Simulation summary

PBEsol gives Ni3Pt2V3Mn2 (P4/mmm, no. 123) a transverse speed of sound in a polycrystal of 2.918 km/s and an elastic Debye temperature of 417.9 K. EAM (force field) gives CuTi3 (Pm-3m, no. 221) (under biaxial strain of +0.5% in the (110) plane) an energy relative to the unstrained cell of 0.471 meV/atom and a mean in-plane stress, positive in tension of 0.919 GPa. HSEsol predicts that Ni3Sn-type InNi3 ([0001] axis strained uniaxially by -0.8%) has a density of states within about 0.2 eV of the Fermi level of 0.378 states/eV per atom, a spin polarisation near the Fermi level of -29.13 % and a largest spin moment on one atom of 0.626 μB. PBEsol predicts that Ir2SrSiGe (I4mm, no. 107) has a density of states within about 0.2 eV of the Fermi level of 0.274 states/eV per atom, a shear modulus (Hill average) of 83.71 GPa, a Young's modulus (Hill average) of 203.1 GPa, an elastic constant C11 of 262.7 GPa, an elastic constant C12 of 96.52 GPa and an elastic constant C13 of 62.60 GPa. optB88-vdW gives PdBa2O2F2 (I4/mmm, no. 139) (remark: doubtful: it includes the strain energy of another functional's geometry) a formation energy of -2.88 eV per atom. PBEsol gives Co3PtPd (R3m) (no spin) a calculated band gap of 0.00 eV. PBEsol predicts that CoPt2Fe3Mn2 (Pmm2, no. 25) (remark: doubtful) has a density of states within about 0.2 eV of the Fermi level of 0.714 states/eV per atom and a spin polarisation near the Fermi level of -9.69 %. SevenNet-0 (machine-learned potential) gives Nb2WMoO8 (Cmmm) (remark: doubtful: it relaxed to a cell whose proportions differ from the given one's by over 8%) a volume of 12.4 Å³ per atom. TASK gives WTe2 (P-6m2, no. 187) ((0001) biaxial strain, ε∥ = -1.5%, ε⊥ = 0) a calculated band gap of 1.24 eV. Measurements on WTe2 (1T' monolayer, Pmn21) find a band gap of 0.06 eV (monolayer, film, doped, ARPES). HSE03+SOC predicts that Al6Ga2Ru (P-62m, no. 189) has a volume of 16.0 Å³ per atom. PBEsol gives SnTiCa2PN3 (Pm, no. 6) (under biaxial strain of -1.2% in the (001) plane) a calculated band gap of 0.00 eV. r2SCAN gives rock-salt InAs (Fm-3m) a density of states within about 0.2 eV of the Fermi level of 0.545 states/eV per atom and a mean Fermi velocity of 7.968 10⁵ m/s.